Calculated properties

compound & symmetry & case & functional & remark & result & measured \\
\hline
beta-tin nitride & - & biaxial ε$_∥$ = -1%, (11-20) plane & PBE & - & lattice constant c 3.436 Å; density 5.752 g/cm³; mean distance to the nearest neighbour 2.046 Å; shortest distance from Sn to its first shell of neighbours 2.045 Å; longest distance from Sn to its first shell of neighbours 2.077 Å; strain normal to the (11-20) plane 1.079 % & unstrained Sn3N4 (γ, spinel, Fd-3m): density = 7.42 g/cm³ \\
K2TaSbO6 & Fm-3m & - & MACE-MPA-0 (machine-learned potential) & - & formation energy -2.26 eV per atom & - \\
MnPtSb & F-43m & - & r2SCAN & - & net magnetic moment 1.38 μB per atom & saturation moment per atom = 1.38 μB \\
PtPdSe4 & P21/c & - & rev-vdW-DF2 & - & longest distance from Se to its first shell of neighbours 2.479 Å & - \\
half-Heusler MnPdSb & - & - & PBEsol & - & net magnetic moment 1.36 μB per atom & net moment = 1.32 μB/atom \\
SnSi$_3$O$_8$ & C2/m & sheared by +1.5% between the [100] and [010] axes & MACE-MPA-0 (machine-learned potential) & - & energy relative to the unstrained cell 1.124 meV/atom; shear stress 2.638 GPa & - \\
EuS (europium sulfide) & Fm-3m & - & r2SCAN & doubtful: it includes the strain energy of another functional's geometry & formation energy -2.46 eV per atom & formation enthalpy = -443.5 kJ/mol \\
Ti$_7$CN$_6$ & R-3m & -2.4% axial strain in the [1-100] direction & r2SCAN & - & mean transverse strain 0.562 % & - \\
Sr$_2$OBr$_2$ & Cmmm & - & WC & - & mean electron effective mass 0.59 electron masses & - \\
magnesium lead oxide MgPbO$_2$ & P4/nmm & +1.6% axial strain in the [001] direction & HSE06@PBE & - & calculated band gap 2.86 eV & - \\
VOBr (vanadium(III) oxybromide) & - & 2D form, +0.75% equibiaxial in-plane strain & BLYP & - & density of states within about 0.2 eV of the Fermi level 0.831 states/eV per atom; spin polarisation near the Fermi level 100 %; largest spin moment on one atom 1.875 μB & - \\
potassium bismuth oxide KBiO$_2$ & R-3m & P = 10 GPa & PBEsol+D3 & - & calculated smallest direct gap 1.606 eV & - \\
silver copper gallium oxide AgCuGa$_2$O$_4$ & P-6m2 & - & MACE-MPA-0 (machine-learned potential) & - & elastic constant C44 26.17 GPa; Poisson's ratio (Hill average) 0.327; longitudinal speed of sound in a polycrystal 5.610 km/s; transverse speed of sound in a polycrystal 2.847 km/s; elastic Debye temperature 414.8 K & - \\
AlTaO$_4$ (aluminum tantalate) & I4$_1$md & biaxial ε$_∥$ = +3%, (001) plane & PBE & - & calculated smallest direct gap 2.801 eV & - \\
BePb$_2$S$_2$Se & P3m1 & - & PBE & without LO-TO splitting & highest zone-center phonon frequency 384 cm⁻¹ & - \\
Au$_4$GaPb intermetallic & R3 & - & PBEsol & - & density 15.13 g/cm³; mean distance to the nearest neighbour 2.777 Å; lattice constant a 5.459 Å; lattice constant c 13.58 Å; mean distance from the Pb site to its 12 nearest neighbours 3.149 Å & - \\
lead cadmium telluride PbCdTe$_2$ & Cm & - & PBEsol & - & volume 37.6 Å³ per atom & - \\
Pb$_2$SSe & - & 2D form, uniaxial ε = +4% along the shortest lattice translation & PBEsol & - & lattice constant a 4.422 Å; lattice constant b 4.159 Å; mean distance to the nearest neighbour 2.715 Å; height between the outermost atoms 2.768 Å; shortest distance from Se to its first shell of neighbours 2.768 Å; longest distance from Se to its first shell of neighbours 3.036 Å & - \\
tantalum niobium carbide TaNbC$_2$ & P-6m2 & - & PW91 & - & volume 11.6 Å³ per atom & - \\
CdHgSSe & Pmm2 & biaxial ε$_∥$ = +3.6%, (001) plane & MS2 & - & volume 27.7 Å³ per atom & - \\
Ti$_3$CN$_2$ & P-3m1 & biaxial ε$_∥$ = +1%, (11-20) plane & PET-OMAD-S (machine-learned potential) & - & volume 9.6 Å³ per atom & - \\
Zr$_2$Cd intermetallic & I4/mmm & - & MACE-MPA-0 (machine-learned potential) & - & volume 22.5 Å³ per atom & - \\
GaS & - & sheet, -0.5% uniaxial strain in its plane, at right angles to a shortest lattice vector & HSE06@PBE & - & ionization potential 6.81 eV & - \\
magnesium cadmium zinc oxide MgCdZn$_3$O$_5$ & R3m & biaxial ε$_∥$ = +3%, (10-10) plane & PBE & - & strain normal to the (10-10) plane -3.197 % & - \\